VNi2Si2 (I4/mmm, #139) by HSEsol → computed band gap 0.0 eV
Zn5Cu4 (I4/mmm, #139), on the lattice of Au5Cu4 by DFT-HSE06 (remark: doubtful: it relaxed to a cell whose proportions differ from the given one's by over 8%) → computed band gap 0.0 eV
ordered Mg0.2Cd0.8Se0.2Te0.8 (Imm2, #44) by DFT (LDA) → mean electron mass 0.06 m_e
AgMn2AlO4 (I-42m, #121) by DFT-PBEsol (remark: not the ground state) → energy of formation -1.5 eV/atom
LaYRu2Co2B4 (C222) by r2SCAN+SOC → density of states within about 0.2 eV of the Fermi level 0.251 states/eV per atom
MgLaAuGe2 (I-4m2, #119) by DFT-HSE06 → bulk modulus 80 GPa
TiAuZnGa (Pmmm, #47) by DFT-HSE06 (remark: doubtful: it includes the strain energy of another functional's geometry) → energy of formation -0.4 eV/atom
cubic distrontium silicide (Fm-3m, #225) by PET-OMAD-S (machine-learned potential) → shear modulus (Hill average) 13.93 GPa, Young's modulus (Hill average) 35.57 GPa, elastic constant C11 59.70 GPa, elastic constant C12 10.02 GPa, elastic constant C44 9.26 GPa, Poisson's ratio (Hill average) 0.277
HfTi2PtAu2Al3 (Amm2, #38) by DFT-HSE06 → computed band gap 0.0 eV
YScCd (I4mm, #107) by OFR2 → volume 25 Å³/atom
Mn4Co3Ni (P4/mmm) by MACE-MPA-0 (machine-learned potential) → energy of formation -0.1 eV/atom
boron nitride (BN) (Fmm2, #42) by DFT (LDA) (remark: without LO-TO splitting) → top optical phonon 1419 cm-1; vs experiment: BN (hexagonal, P63/mmc): highest zone-centre phonon 1370 cm⁻¹ (Lorentz oscillator parameters from literature infrared data)
alpha-PbO2-type GeO2 (Pbcn), +4.5% shear strain between [010] and [100] by DFT-r2SCAN → computed smallest direct gap 2.786 eV; vs experiment: unstrained GeO2 (rutile, P42/mnm): band gap 4.68 eV (10 K, optical absorption)
Sc2SiTe (R3m) by DFT-HSE06 → volume 23 Å³/atom
SrAl2SnO6 (R-3, #148) by HSE06+BSE → binding energy of the lowest direct exciton 0.760 eV, energy of the lowest bright exciton 5.035 eV, refractive index at 589 nm with excitons 1.772
Sr4Au4As3P (Imm2), -0.5% biaxial strain in the (001) plane by DFT-PBEsol → energy relative to the unstrained cell 0.290 meV/atom, mean in-plane stress, positive in tension -0.376 GPa
MoSi (P4/nmm, #129) by DFT (LDA) → resistivity times mean free path, ρλ (in the basal plane) 16.39 10⁻¹⁶ Ω m², resistivity times mean free path, ρλ (along c) 20.60 10⁻¹⁶ Ω m²
CsLaTl2I6 (R3, #146) by DFT-PBEsol → hole mass (harmonic mean over directions) 0.753 m_e, shear modulus (Hill average) 2.01 GPa, Young's modulus (Hill average) 5.64 GPa, elastic constant C11 13.55 GPa, elastic constant C12 11.23 GPa
AlB3P3As (Pm, #6) by HSE12s → computed smallest direct gap 1.199 eV
ordered Cd0.25Zn0.75Te0.25Se0.75 (Pm, #6) by DFT-r2SCAN → energy of formation -0.7 eV/atom
ordered Sr0.5Ca0.5Rh2Sn2 (Cmmm, #65) by PET-OMAD-S (machine-learned potential) → lowest optical phonon at the zone centre (negative if imaginary) 27.40 cm⁻¹
Ni2SnSb (P-6m2, #187) by DFT-HSE06 → density of states within about 0.2 eV of the Fermi level 0.347 states/eV per atom, mean Fermi velocity 8.920 10⁵ m/s, shear modulus (Hill average) 51.45 GPa, Young's modulus (Hill average) 136.2 GPa, elastic constant C11 182.5 GPa, elastic constant C12 109.8 GPa
Ge2Si (I4/mcm, #140) by DFT-r2SCAN → density 5.425 g/cm³, mean distance to the nearest neighbour 2.637 Å, lattice constant a 6.275 Å, lattice constant c 5.390 Å, mean distance from the Ge site to its 15 nearest neighbours 3.118 Å
VZrS3Te (P3m1, #156) by HSE06+D3(BJ) → density of states within about 0.2 eV of the Fermi level 0.156 states/eV per atom, spin polarisation near the Fermi level 41.79 %, shear modulus (Hill average) 25.71 GPa, Young's modulus (Hill average) 64.13 GPa, elastic constant C11 116.4 GPa, elastic constant C12 41.68 GPa